Calculated properties

We ran PBE on CeW$_{2}$B$_{6}$ (Immm) and found that its magnetization M is 0.0 μ_B/atom. We ran HSE06 on yttrium orthoaluminate (Pnma) and found that its cell volume per atom is 10 Å^3/atom. In experiments on YAlO3 (P63/mmc), the volume is 12.34 Å³/atom (diffraction). When rubidium sulphide (P-62m) is calculated with HSE06, the calculated band gap is 2.9 eV. We ran r²SCAN+rVV10 on RbAuSe$_{2}$ (P2/m) and found that its formation enthalpy is -0.6 eV atom⁻¹.